Simulation summary

alpha-stannous sulfide, at 1.5 gigapascals | r²SCAN-L | volume 24.4 Å³/atom; vs experimental value: SnS (Pnma) at ambient pressure: volume = 24.19 Å³/atom (diffraction)
W4TiC5 in Amm2 | HSEsol | volume 10.2 Å³/atom
MnAlSn in No. 62, (001)-plane biaxial strain: +1.6% | PBEsol | volume 15.4 Å³/atom
Sc<sub>6</sub>CoNi<sub>3</sub>Zn<sub>2</sub> in No. 107, (001)-plane biaxial strain: +1.6% | HSE06 | volume 16.9 Å³/atom
Lu<sub>4</sub>S<sub>4</sub>TeSe in No. 12 | HSE06 | volume 27.3 Å³/atom
V5Sn in Cmmm | r²SCAN | volume 14.4 Å³/atom
NaLiSe in P4/nmm | rMS-RPBEl | volume 21.0 Å³/atom
Ti<sub>2</sub>MoNbRu<sub>4</sub> in No. 123 | MACE-MPA-0 (machine-learned potential) | volume 15.0 Å³/atom
stannite Cu2HgSiTe4 in I-42m, -0.8% uniaxial strain along [100] | PBEsol | volume 27.2 Å³/atom
In2GaAlP4 in P3m1 | r²SCAN | volume 23.0 Å³/atom
Y<sub>2</sub>VBiO<sub>8</sub> in No. 119 | PET-OMAD-S (machine-learned potential) | volume 14.3 Å³/atom
LaAgMgCd<sub>4</sub> in No. 123 | HSE12s | volume 25.8 Å³/atom